Simulation summary

[GGA-PBE] Ag2Te (F-43m), at 2 GPa: average volume per atom = 23.6 A^3/atom; vs measured: Ag2Te (P21/c) at ambient pressure: volume 22.61 Å³/atom (diffraction)
[MS2] LaFeO3 (Pm-3m): electronic density of states near the Fermi level (within about 0.2 eV) = 0.735 states/eV per atom, spin polarisation near the Fermi level = -100 %, maximum local spin moment = 0.849 μ_B; vs measured: LaFeO3 (orthorhombic perovskite, Pnma): ordered moment 4.6 μB (for Fe)
[SevenNet-0 (machine-learned potential)] Ba₃CaMg₂B₃O₉F₃ (R3, rhombohedral): average volume per atom = 14.6 A^3/atom
[PW91] B11 TiAg (P4/nmm), +1.5% biaxial strain in the (001) plane, other dimensions held (remark: doubtful): average electron speed at the Fermi level = 2.775 10⁵ m/s